Calculated properties

MgCu3O4 (I4mm); rev-vdW-DF2; V/N 12 Å³/atom
RuRhAl2 (P2/m), P4/mmm-type ordering; r²SCAN; energy per atom referenced to the Pm atomic arrangement 4.659 meV per atom
SiO2 (Pna21), sheared by +1.5% between the [100] and [010] axes; HSE06; calculated lowest direct band-gap energy E_dir 7.440 eV [experiment: unstrained SiO2 (P42/mnm): optical gap = 8.75 eV (single crystal, 290 K, optical absorption threshold)]
SrNi2P2 (Immm); PBE; lattice constant a 3.936 Å; lattice parameter b 10.60 Å; unit-cell edge length c 11.85 Å [experiment: a = 3.951, b = 11.853, c = 10.432 Å (X-ray diffraction, on the paper's own axes)]
Hg4S3Se (C2/m); SevenNet-l3i5 (machine-learned potential); V/N 22 Å³/atom
ScYN2 (I41/amd); PET-OMAD-S (machine-learned potential); Hill-averaged shear modulus GH 131.1 GPa; VRH Young's modulus 314.0 GPa; stiffness matrix element C11 350.3 GPa; stiffness matrix element C12 77.83 GPa; stiffness matrix element C13 82.12 GPa; stiffness matrix element C33 374.2 GPa
V2Se3Te (Pmn21), in the Mo2Se3Te lattice; PBE+D3(BJ); mean density of states in a window of roughly ±0.4 eV centred on EF 0.529 states/eV per atom; near-EF spin polarization -17.39 %; largest single-site spin moment (m_max) 0.856 μ_B
Na2MnCl4 (Pbam); HSE06; largest single-site spin moment (m_max) 4.575 μ_B